First-principles data

When the ordered In0.5Al0.5Sb (11-20) surface (R3m, no. 160) (film thickness 4.5 Å) is calculated with PBE0@PBE, the ionization energy is 5.6 eV.

We ran DFT-PBEsol on HfZrTi2O8 (I-4m2, no. 119) and found that its theoretical band gap is 3.5 eV.

We ran HSE06@PBE on a sheet of InGaSSe (P3m1) (4 layers) and found that its theoretical band gap is 1.5 eV.

We ran r2SCAN+D3(BJ) on AgCdAsS3 (Cc, no. 9) (remark: doubtful: it includes the strain energy of another functional's geometry) and found that its energy of formation is -0.4 eV/atom.

When the L10 FePt (110) surface (film thickness 9.5 Å) is calculated with DFT-PBEsol, the surface energy is 2.6 J/m2.

We ran DFT-PBE on Ti-site Sb (site 2 of 2) in MgMnTi2O6 (R3, no. 146) (1-in-8 replacement) and found that its lattice constant a is 5.161 Å, its lattice constant c is 14.18 Å, its mean distance from the doped site to its 6 nearest neighbours is 2.033 Å and its change in volume per atom is 1.630 %.

When IrPtO4 (Cmmm, no. 65) is calculated with SCAN, the net moment is 0.2 μB/atom.

Experiment gives undoped Bi2Ti4O11 (monoclinic, C2/c) an optical gap of 3.24 eV (powder, UV-Vis diffuse reflectance). When a neutral native Ti interstitial in beta-Bi2Ti4O11 (supercell size: 34 atoms) is calculated with DFT (r2SCAN) (remark: doubtful: the moment doesn't fit the electron count, so bands are partly filled on this k-mesh), the theoretical widest gap near the Fermi level is 2.019 eV and the theoretical gap between filled and empty levels is 0.000 eV.

We ran MACE-MPA-0 (machine-learned potential) on HfZrNbGeO8 (P222, no. 16) and found that its shear modulus (Hill average) is 85.63 GPa, its Young's modulus (Hill average) is 227.1 GPa, its highest zone-centre vibration of the computed cell is 682.1 cm⁻¹, its energy of mixing from HfZrNb2O8 and HfZrGe2O8 in the P422 structure is -73.47 meV/atom, its Poisson's ratio (Hill average) is 0.326 and its longitudinal speed of sound in a polycrystal is 6.794 km/s.

When the (001) surface of scheelite-type PbWO4 (I41/a) (11.9 Å film) is calculated with DFT-PBEsol, the electron affinity is 4.2 eV.

When Cl substituting for O (site 5 of 5) in Y2GeSiO7 (Cm) (1 in 21) is calculated with DFT (LDA) (remark: doubtful: it includes the strain energy of another functional's geometry), the substitution energy is 5.3 eV.

When Zr2Si (I4/mcm, no. 140) is calculated with RPBE, the density of states within about 0.2 eV of the Fermi level is 0.498 states/eV per atom.

Experimentally, bulk KF (Fm-3m) has a band gap of 10.5 eV. When the rock-salt KF (001) surface (film thickness 13.5 Å) is calculated with PBE0@PBE, the theoretical smallest direct gap is 7.778 eV.

When the Sr2HfRuO6 (100) surface (I4/m, no. 87) (film thickness 8.4 Å) is calculated with PW91, the work function is 4.1 eV.

When Al3PN2 (Cmc2_1, no. 36) is calculated with PBE+D3(BJ), the mean electron mass is 0.39 m_e.

We ran DFT (r2SCAN) on the chalcopyrite MgSiAs2 (110) surface (film thickness 6.3 Å) and found that its ionization energy is 5.3 eV.

We ran DFT-PBE on the Mo2Fe (001) surface (Fmmm, no. 69) (film thickness 12.9 Å) (remark: doubtful) and found that its density of states within about 0.2 eV of the Fermi level is 0.911 states/eV per atom and its largest spin moment on one atom is 2.230 μB.

When vanadium-site Mn in C15 ZrV2 (Fd-3m, no. 227) (1-in-16 replacement) is calculated with DFT (r2SCAN) (remark: doubtful), the density of states within about 0.4 eV of the Fermi level is 1.450 states/eV per atom.

We ran PBE0 on As substituting for S in K2S (Fm-3m) (1 in 8) and found that its theoretical gap between filled and empty levels is 1.955 eV, its net spin moment of the cell is 1 μB and its largest spin moment on one atom is 0.336 μB.

We ran PW91 on the PdAgCuIn (11-20) surface (P3m1, no. 156) (film thickness 6.1 Å) and found that its work function is 4.0 eV.

We ran PBE+D3(BJ) on a free-standing 2D crystal of WMoS2Se2 (Cm, no. 8) (1-layer) and found that its ionization energy is 5.4 eV.

Experimentally, bulk SiC (β (cubic, diamond-type), F-43m) has a band gap of 2.2 eV. We ran HSE06@PBE on the zinc-blende SiC (110) surface (10.8 Å slab, dangling bonds saturated with H) and found that its theoretical band gap is 2.7 eV.

When HgMnO3 (Pm-3m, no. 221) is calculated with DFT-PBE (remark: doubtful), the density of states within about 0.4 eV of the Fermi level is 0.336 states/eV per atom and the spin polarisation near the Fermi level is 62.02 %.

Experiment gives bulk ZrO2 (monoclinic, P21/c) a smallest direct gap of 5.3 eV (electron energy loss spectroscopy). We ran HSE06@PBE on the polar orthorhombic ZrO2 (100) surface (film thickness 5.3 Å) and found that its theoretical smallest direct gap is 5.623 eV.

When a (0001) film of Co (about 10 Å thick) is calculated with DFT (LDA), the net moment is 1.6 μB/atom.

We ran r2SCANh on Sc3AlN4 (Cmmm) and found that its theoretical widest gap near the Fermi level is 1.233 eV and its theoretical gap between filled and empty levels is 1.233 eV.

We ran LAK on ordered PdGe0.25Si0.75 (Pm, no. 6) (with -3% equibiaxial strain parallel to (010) in the ordered crystal's frame) and found that its density of states within about 0.4 eV of the Fermi level is 0.251 states/eV per atom.

We ran MACE-MPA-0 (machine-learned potential) on InGaAl2O6 (R3, no. 146) and found that its volume is 10 Å³/atom.

We ran DFT-PBEsol on Ni-site Co in Fe2PdNi (P4/mmm, no. 123) (12.5% Co doping) and found that its lattice constant a is 3.623 Å, its lattice constant c is 3.659 Å, its mean distance from the doped site to its 12 nearest neighbours is 2.566 Å and its change in volume per atom is -0.028 %.

Experimentally, ThGeO4 (I41/amd) has a volume of 14.24 Å³/atom (diffraction). We ran DFT-PBEsol on zircon ThGeO4 and found that its volume is 14 Å³/atom.

When the PtGe2 (010) surface (Pnnm, no. 58) (film thickness 15.7 Å) is calculated with DFT-PBEsol, the density of states within about 0.2 eV of the Fermi level is 0.454 states/eV per atom.

When N-site Cl (next to 6 Ti) in Ti3CrN4 (P4/mmm, no. 123) (1-in-16 replacement) is calculated with DFT (r2SCAN), the density of states within about 0.4 eV of the Fermi level is 0.370 states/eV per atom, the spin polarisation near the Fermi level is -2.16 %, the net spin moment of the cell is 10.51 μB and the largest spin moment on one atom is 2.763 μB.